At the PBEsol level, 6H-zinc sulfide shows an ε_s of 8.9. As measured, ZnS (ZnS type) has a static permittivity of 8.3.
At the HSE06 level, V6CN2 (P-31m) shows a mean atomic volume of 10.2 Å^3/atom.
At the r²SCAN level, D022 vanadium trialuminide (+0.8% strain applied along the [100] axis) shows a density of states within about 0.2 eV of the Fermi energy of 0.215 states/eV per atom, an avg. Fermi velocity v_F of 2.025 10⁵ m/s, an E_strain of 0.591 meV atom⁻¹ and a uniaxial stress σ (positive in tension) of 1.622 GPa.
According to PBEsol, Mg4SiGeO8 (I-4) has a formation enthalpy of -2.58 eV/atom.
According to r2SCAN+D3(BJ), ZnSnF6 (P312) (remark: without LO-TO splitting) has an ω_max(Γ) of 607 cm⁻¹.
At the r2SCAN+rVV10 level, IrSb2 (Fm-3m) shows a density of states within about 0.2 eV of the Fermi energy of 0.449 states/eV per atom, an avg. Fermi velocity v_F of 7.262 10⁵ m/s, an unscreened plasma energy averaged over polarisation directions of 5.657 eV and a (ρλ)_avg over directions of 12.73 10⁻¹⁶ Ω m².
According to HSE06, Sr2AuBiO6 (C2/m) (remark: doubtful: it includes the strain energy of another functional's geometry) has a formation enthalpy of -1.57 eV/atom.
According to PET-OMat-S (machine-learned potential), MgBeZn4S6 (P3m1) has a lowest zone-center optical phonon frequency (negative if imaginary) of 41.99 cm⁻¹, a direction-averaged lattice contribution to the thermal conductivity at 300 K of 9.957 W/mK, a basal-plane (⊥ c) lattice thermal conductivity at T = 300 K of 10.58 W/mK, a κ_ph ∥ c at 300 K of 8.719 W/mK and an orientation-averaged phonon thermal conductivity at 300 K for isotopically pure material of 10.40 W/mK.
At the Stillinger-Weber (force field) level, Zn2Cd4SeTe5 (P3m1) (biaxially strained by -1.5% in the (0001) plane) shows a lowest zone-center optical phonon frequency (negative if imaginary) of 26.56 cm⁻¹.
At the r2SCAN+D4 level, LaSeO3F (P-1) (remark: doubtful: it includes the strain energy of another functional's geometry) shows a formation enthalpy of -2.56 eV/atom.
According to PET-MAD-S 1.6 (machine-learned potential), SnGe5 (Imm2) (biaxially strained by +4.5% in the (010) plane) has a lowest zone-center optical phonon frequency (negative if imaginary) of 73.63 cm⁻¹.
At the r²SCAN level, Ag2ZnGeS2Se2 (Fmm2) shows a cell parameter a of 7.628 angstrom, a unit-cell edge length b of 7.873 angstrom, a length of lattice vector c of 12.30 angstrom, a mass per unit volume of 5.177 g/cc and a mean nearest-neighbor separation of 2.369 angstrom.
According to HSE06, Ca2LaLu (P4mm) has a formation enthalpy of 0.05 eV/atom.
According to r²SCAN, ordered CdS0.4Te0.6 (R3m) has a direction-averaged hole mass m_h (harmonic mean) of 0.241 m_e.
According to DD-RSH-CAM, KBiSe2 (R3m) (pressure: 6 GPa) has a computed minimum direct band gap of 2.110 eV. Experimentally, KBiSe2 (alloy, Fm-3m) at ambient pressure has a band gap of 0.84 eV (diffuse reflectance).
At the r²SCAN level, CaCdPH (P63mc) shows a direction-averaged hole mass m_h (harmonic mean) of 0.650 m_e.
According to rVV10, Hf5S2Se6Te2 (P3m1) has a second-order elastic constant C33 of 42.58 GPa, a second-order elastic constant C44 of 10.73 GPa and an isotropic Poisson ratio (VRH) of 0.240.
At the LDA level, CsHgInI6 (P312) shows a second-order elastic constant C33 of 12.12 GPa, a second-order elastic constant C44 of 5.45 GPa, an isotropic Poisson ratio (VRH) of 0.379, an isotropic aggregate V_P of 1.910 km/s, a shear sound speed (polycrystalline) of 0.843 km/s and a Debye temperature Θ_D from the average sound velocity of 79.25 K.
According to PET-OMat-S (machine-learned potential), Ca5NbO6 (C2/m) (+2.4% axial strain along [100] at fixed cross-section) has a lowest zone-center optical phonon frequency (negative if imaginary) of 138.9 cm⁻¹.
At the vdW-DF3-opt1 level, Hg2Cu3S5 (R3m) shows a mean atomic volume of 19.9 Å^3/atom.
At the PBEsol level, Co2NiAl3 (P4/mmm) shows a mean atomic volume of 11.4 Å^3/atom.
At the LDA level, ZrSHCl (R3m) shows an electron band mass of 0.83 m_e.
At the PET-OMat-S (machine-learned potential) level, CrFePt2Pd2Cu2 (C222) (remark: not the ground state) shows a G_VRH of 70.69 GPa, a Young's modulus E in the Hill approximation of 186.4 GPa, an ω_max(Γ) of the simulation cell of 241.1 cm⁻¹, a mixing enthalpy with respect to I-4m2 FePtPdCu and I-4m2 CrPtPdCu of 5.968 meV atom⁻¹, an isotropic Poisson ratio (VRH) of 0.319 and an isotropic aggregate V_P of 4.620 km/s.
According to WC, alpha-tantalum hemicarbide (P-3m1) (+3.6% shear, axes [11-20] and [1-100]) has a density of states within about 0.2 eV of the Fermi energy of 0.244 states/eV per atom.